DFT results

PBE predicts that NaBiTi2O6 (C2/m) (-2% biaxial strain in the (100) plane) has a mean atomic volume of 15.4 A^3/atom.

PET-OMAD-S+D3(BJ) (machine-learned potential) gives cubic Rb3NaLi4S4 (P-43m) a mean atomic volume of 24.8 A^3/atom.

PBE+D3(BJ) predicts that W4S7Te (Cm) has a mean atomic volume of 18.5 A^3/atom.

Experiment gives Si (Fd-3m) a volume of 20.02 Å³/atom (diffraction). PET-MAD-S 1.6 (machine-learned potential) gives beta-tin Si (I41/amd) a mean atomic volume of 15.2 A^3/atom.

When PbSe (Fm-3m) at ambient pressure is measured, the volume is 28.45 Å³/atom (120 K, diffraction). rev-vdW-DF2 predicts that orthorhombic PbSe (Cmcm) (at 2 GPa) has a mean atomic volume of 27.3 A^3/atom.

PW91 gives LiZrPt2 (Fm-3m) (at 4 GPa) a mean atomic volume of 16.2 A^3/atom.

Experimentally, BiScO3 (C2) has a volume of 13.73 Å³/atom (diffraction). PBEsol predicts that rhombohedral BiScO3 (R-3c) has a mean atomic volume of 13.0 A^3/atom.

PET-OMat-S (machine-learned potential) predicts that rhombohedral Mn2S3 (R-3c) (remark: not the ground state) has a mean atomic volume of 15.3 A^3/atom.

In the lab, unstrained BiSBr (Pnma) shows a volume of 26.00 Å³/atom (diffraction). PBE+D3 gives demicheleite-(Br) (BiSBr) (Pnma) (-3% biaxial strain in the (100) plane) a mean atomic volume of 27.1 A^3/atom.

PBE predicts that orthorhombic Ga3As2Sb (Imm2) (-2% biaxial strain in the (100) plane) has a mean atomic volume of 25.0 A^3/atom.

LDA gives tetragonal ordered In0.5Al0.5Sb (P-4m2) (at 4 GPa) a mean atomic volume of 28.9 A^3/atom.

PET-OMat-S (machine-learned potential) predicts that rhombohedral K2RuCl3Br3 (R3m) (+1% biaxial strain in the (0001) plane) has a mean atomic volume of 30.5 A^3/atom.

r2SCAN predicts that tetragonal PbCdS2 (P4/mmm) has a mean atomic volume of 23.5 A^3/atom.

PET-OMat-S+D3(BJ) (machine-learned potential) gives monoclinic SnGeSiN4 (Pm) (-1% uniaxial strain along [100]) a mean atomic volume of 12.7 A^3/atom.

PBEsol predicts that tetragonal Bi2O2S (I4/mmm) has a mean atomic volume of 17.4 A^3/atom.

PET-OMat-S (machine-learned potential) gives orthorhombic PdInSn (Amm2) a mean atomic volume of 22.0 A^3/atom.